Cs2SnGeBr3Cl3 [#47] was studied in PBEsol, where its mean distance from Cl to its 2 nearest neighbours equals 2.701 Å.
The (110) surface of rock-salt CaTe [Fm-3m] (8.9 Å film) was studied in PBE+D3(BJ), where its computed band gap equals 1.56 eV. Experiment gives bulk CaTe (Fm-3m) an optical gap of 4.1 eV.
Within PBEsol, N substituting for O (3-fold site) in high-temperature clinoenstatite (MgSiO3) [C2/c] (4.17% N) is found to have a lattice constant a of 10.13 Å, a lattice constant b of 8.771 Å, a lattice constant c of 5.316 Å, a mean distance from the doped site to its nearest neighbour of 1.689 Å and a change in volume per atom of 0.710 %.
Within MACE-MPA-0 (machine-learned potential), a (110)-oriented Pb6S5Se surface [#10] (7.4 Å thin film) is found to have a surface energy of 0.29 J/m2.